First-principles data

Within r2SCAN meta-GGA, Ge4P7N (R3) is found to have a volume of 16.6 Å³ per atom.

The (001) surface of CaCoF4 (I41/a) (10.9 Å film) was studied in r2SCAN+rVV10, where its largest spin moment on one atom equals 2.639 μB.

Titanium-site cobalt (Co_Ti) in TiVO3 (R-3) (1 out of 8) was studied in HSE06 hybrid DFT, where its net spin moment of the cell equals 3 μB and its largest spin moment on one atom equals 2.571 μB.

A neutral Ge vacancy (site 3 of 3) in La2Pd4Ge3As (P4mm) (30-atom cell, from the pure elements) was studied in SevenNet-0 (machine-learned potential), where its formation energy equals 1.27 eV.

Within rev-vdW-DF2, WRh3 (P6_3/mmc) is found to have a density of states within about 0.4 eV of the Fermi level of 0.698 states/eV per atom.

Within MN15, neutral lithium at an interstitial site (Li_i) in Tl2CrFeF6 (I4/mmm) (supercell of 30 atoms) is found to have a net spin moment of the cell of 23 μB and a largest spin moment on one atom of 3.759 μB.

Titanium-site hafnium (HfTi) (site 2 of 2) in Ca3LaTi4O12 (Pm) (1 out of 8) was studied in r2SCAN meta-GGA, where its density of states within about 0.4 eV of the Fermi level equals 0.230 states/eV per atom.

Within HSE06 hybrid DFT, the (100) surface of yttrium indium oxide (YInO3) (Pnma) (8.7-Å-thick slab) is found to have a calculated band gap of 3.28 eV. When bulk YInO3 (P63cm) is measured, the band gap is 3.8 eV (powder, diffuse reflectance edge).

Pd9GaSn2 (P4/mmm) was studied in optPBE-vdW, where its density of states within about 0.4 eV of the Fermi level equals 0.631 states/eV per atom.

Tantalum-site titanium (TiTa) in TaW7 (P-4m2) (1 out of 4) was studied in N12 (remark: doubtful: it includes the strain energy of another functional's geometry), where its substitution energy equals -0.07 eV.

In3GaAl2As2Sb4 (P1) was studied in GGA-PBEsol, where its formation energy equals -0.14 eV per atom.

The (100) surface of Mg4MnSTe4 (I-4) (4.9-Å-thick slab) was studied in HSE06 hybrid DFT, where its magnetic moment equals 0.50 μB per atom.

Pt3In (P6_3/mmc) was studied in HSE06 hybrid DFT, where its density of states within about 0.2 eV of the Fermi level equals 0.658 states/eV per atom.

Within MS-B86bl, the (110) surface of ScAu2Al (Fm-3m) (9.2-Å-thick slab) (remark: doubtful: it includes the strain energy of another functional's geometry) is found to have a surface energy of 1.16 J/m².

TiNbAl2 (P4/mmm) was studied in TPSS, where its density of states within about 0.4 eV of the Fermi level equals 0.619 states/eV per atom.

Within HSE06 hybrid DFT, barium iron tantalate (Ba2FeTaO6) (Fm-3m) (remark: not the ground state) is found to have a calculated widest gap near the Fermi level of 2.883 eV, a calculated gap between filled and empty levels of 2.883 eV and a largest spin moment on one atom of 4.221 μB.

Within r2SCAN+D3(BJ), a sheet of V2O5 (P21/c) (1 layer) is found to have a mean distance to the nearest neighbour of 1.654 Å, a height between the outermost atoms of 3.839 Å, a lattice constant a of 5.193 Å and a lattice constant b of 10.02 Å.

The (010) surface of TiW2AgAl5 (Fmm2) (20.2-Å-thick slab) was studied in GGA-PBEsol, where its surface energy equals 1.83 J/m².

Within GGA-PBEsol, a neutral Ni-on-Cu antisite in NiCu2In (P4/mmm) (32-atom cell, from the pure elements) is found to have a formation energy of -0.17 eV.

Within GGA-PBEsol, Ba2Cu3AuP8 (C2) is found to have an energy of mixing from BaAu2P4 and BaCu2P4 in the Fddd structure of 0.479 meV/atom.

Within LC-ωPBE, Rb2KCu3As2 (R-3m) is found to have a calculated widest gap near the Fermi level of 6.256 eV and a calculated gap between filled and empty levels of 6.256 eV.

Within GGA-PBEsol, the (0001) surface of BaMg3 (P6_3/mmc) (8.1-Å-thick slab) is found to have a mean distance to the nearest neighbour of 3.311 Å, a distance between the film's outermost nuclei of 6.147 Å and a shortest distance between two atoms of 3.221 Å.

Fe4CoNiSn6 (Immm) was studied in BLYP, where its magnetic moment equals 0.37 μB per atom.

Nitrogen-site oxygen (ON) (next to 3 Mo and 3 W) in WMo2CrN4 (P-6m2) (1 out of 16) was studied in PBEsol+DMFT, where its largest lasting moment of a d shell in the paramagnet equals 0.686 μB and its largest instantaneous moment of a d shell equals 2.019 μB.

Mg5Al9 (R-3m) was studied in optB86b-vdW, where its density of states within about 0.4 eV of the Fermi level equals 0.416 states/eV per atom.

Copper-site silver (AgCu) in ZrNiCuAl (F-43m) (1 out of 8) was studied in PET-OMat-S (machine-learned potential), where its substitution energy equals 0.71 eV.

ordered Hf0.5Ti1.5Ga (Pmc2_1) was studied in GGA-PBEsol, where its elastic Debye temperature equals 349.1 K.

Within r2SCAN+D3(BJ), a nanosheet of ordered WS1.5Te0.5 (C2/m) (3-layer) is found to have a calculated smallest direct gap of 1.518 eV.

Within HSE06 hybrid DFT, a nanosheet of Ti2MnTe6 is found to have a work function of 5.15 eV.

The (100) surface of AuAl (P4/nmm) (10.6-Å-thick slab) was studied in HSE06 hybrid DFT, where its density of states within about 0.2 eV of the Fermi level equals 0.272 states/eV per atom.

The (110) surface of ZrAg4 (I4/m) (18.5-Å-thick slab) was studied in r2SCAN meta-GGA, where its density of states within about 0.2 eV of the Fermi level equals 0.350 states/eV per atom.

A (110) film of Pd8ZnIn2 (about 12 Å thick (on the ordered crystal's own axes)) was studied in GGA-PBEsol, where its lattice constant a equals 6.174 Å, its lattice constant b equals 7.270 Å, its mean distance to the nearest neighbour equals 2.651 Å and its height between the outermost atoms equals 10.93 Å.